Simulation summary

PBE0 run on KSc2F7 (Cmmm) finished: volume = 14 Å³/atom
r2SCAN+rVV10 run on sulfur monochloride (Fdd2) finished: volume = 29 Å³/atom
DFT-r2SCAN run on Mg2FeSb2 (I-42d) finished: volume = 27 Å³/atom
r2SCAN+rVV10 run on Ta8TeBr (Amm2) finished: volume = 20 Å³/atom
DFT-r2SCAN run on MgMn3CoNi3 (P4mm) finished: volume = 12 Å³/atom
DFT-PBE run on TiCuAl (Cmcm) finished: volume = 15 Å³/atom
r2SCAN+U run on NbMo2F9 (P-3m1) finished: volume = 18 Å³/atom
DFT-r2SCAN run on Mn4FeSb5 (C2221) finished: volume = 21 Å³/atom
DFT-r2SCAN run on La4Mn (P-3m1) finished: volume = 35 Å³/atom
DFT-r2SCAN run on Fe7CoN (I-4m2) finished: volume = 11 Å³/atom
r2SCAN+U run on Sr2CrOsO6 (P4/nnc) finished: volume = 12 Å³/atom
DFT-r2SCAN run on LiMn2Ge (Fm-3m) finished: volume = 14 Å³/atom
DFT-PBE run on LiMgPd2 (Fm-3m) finished: volume = 15 Å³/atom
r2SCAN+U run on KFe2OF5 (Immm) finished: volume = 14 Å³/atom
DFT-r2SCAN run on Mn2MoN3 (P63/mmc) finished: volume = 10 Å³/atom
DFT-r2SCAN run on LuZrRhZn (P4/nmm) finished: volume = 19 Å³/atom
DFT-r2SCAN run on Mg2Zr7Pt (P4/mmm) finished: volume = 22 Å³/atom
DFT-r2SCAN run on Li3Ni9BC2 (P-62m) finished: volume = 10 Å³/atom
DFT-r2SCAN run on CsLi2I3 (P-4m2) finished: volume = 38 Å³/atom
DFT-r2SCAN run on Sc3CoC4 (Immm) finished: volume = 11 Å³/atom [experimental value: volume = 11.11 Å³/atom (293 K, diffraction)]
DFT-r2SCAN run on FeGa3O6 (Cm) finished: volume = 11 Å³/atom
DFT-r2SCAN run on PbReO3 (R-3c) finished: volume = 13 Å³/atom
r2SCAN+rVV10 run on BaTaO2F3 (P4/nmm) finished: volume = 14 Å³/atom
r2SCAN+rVV10 run on Mn5As2Se2 (P3m1) finished: volume = 22 Å³/atom